Cr3O8 (Cmmm) was studied in r²SCAN, where its volume equals 11.1 Å³ per atom.
Within r²SCAN, AlScY₂N (P4/mmm, #123) is found to have a volume of 20.2 Å³ per atom.
TiHfSc (P6̄m2, #187) was studied in r²SCAN, where its volume equals 20.9 Å³ per atom.
Within HSE06+D3, BiAl₃In₂Sb₄ (R3m, #160) is found to have a volume of 30.6 Å³ per atom.
InCo₃Mg₆Cu₁₃Sb₃O₂₆ (R3, #146) was studied in r2SCAN+U, where its volume equals 11.5 Å³ per atom.
Within PBEsol, AgPdCaLiSb₂ (R3m, #160) is found to have a volume of 22.4 Å³ per atom.
Sr₂BaSbN (P6₃/mmc, #194) was studied in r²SCAN, where its volume equals 29.6 Å³ per atom.
Within r²SCAN, Al₄Cu₄Ba (I4/mmm, #139) is found to have a volume of 17.2 Å³ per atom.
Within r²SCAN, Y17Bi3HF59 (Pm) is found to have a volume of 12.2 Å³ per atom.
stannite CdAg₂GeSe₄ was studied in r²SCAN, where its volume equals 26.4 Å³ per atom.
MgGa2SiAs4 (I-42m) was studied in r2SCAN+rVV10, where its volume equals 22.9 Å³ per atom.
LiCuIn2Te4 (I-4) was studied in r²SCAN, where its volume equals 31.7 Å³ per atom.
InRbAs₄ (C2, #5) was studied in r2SCAN+rVV10, where its volume equals 30.7 Å³ per atom.
Within r2SCAN+rVV10, vanadium pentoxide (V₂O₅) (I4/mmm, #139) is found to have a volume of 11.6 Å³ per atom. In experiments on V2O5 (Pmmn), the volume is 12.65 Å³/atom (diffraction).
hafnium tungstate (HfW₂O₈) (C2/c, #15) was studied in HSE06, where its volume equals 16.6 Å³ per atom.
Sr₂ZrTiB₄O₁₂ (R3̄, #148) was studied in r²SCAN, where its volume equals 11.8 Å³ per atom.
WTl₄O₅ (P1, #1) (spin polarisation off) was studied in r2SCAN+rVV10, where its volume equals 22.0 Å³ per atom.
BPH4 (P31) was studied in r2SCAN+rVV10, where its volume equals 11.4 Å³ per atom.
Si₄B₃₀As₄P (P1̄, #2) was studied in r2SCAN+rVV10, where its volume equals 10.4 Å³ per atom.
Within r²SCAN, Be₉CuMn₄LuAs₁₀ (Cm, #8) is found to have a volume of 16.0 Å³ per atom.
Zr₂Li₂N₃ (R3̄m, #166) was studied in r2SCAN+rVV10, where its volume equals 10.6 Å³ per atom.
Pd₃Ni₅O₁₂ (R3, #146) was studied in r2SCAN+U, where its volume equals 10.0 Å³ per atom.
Within r²SCAN, Ta₂ScC₃ (Immm, #71) is found to have a volume of 11.4 Å³ per atom.
Within r²SCAN, NbTi₂CN₂ (R3m, #160) is found to have a volume of 10.1 Å³ per atom.
V₃CuO₈ (P1̄, #2) was studied in PBEsol, where its volume equals 12.4 Å³ per atom.
Within r²SCAN, MgO2 (Pnnm) is found to have a volume of 9.6 Å³ per atom.
In₂ZnNF₅ (Pmn2₁, #31) was studied in r2SCAN+rVV10, where its volume equals 13.2 Å³ per atom.
Within r²SCAN, Ti2AlC (P63/mmc) is found to have a volume of 13.9 Å³ per atom.
AlMgLiF₆ (P321, #150) was studied in r²SCAN, where its volume equals 10.0 Å³ per atom.
SnMgAs₈ (C222₁, #20) was studied in r2SCAN+rVV10, where its volume equals 23.7 Å³ per atom.
Fe₄PbSr₆O₁₀Br₄Cl₂ (P4̄m2, #115) was studied in r2SCAN+U, where its volume equals 19.7 Å³ per atom.
Cu₃BaS₃ (P6₃/mmc, #194) (spin polarisation off) was studied in r2SCAN+rVV10, where its volume equals 19.0 Å³ per atom.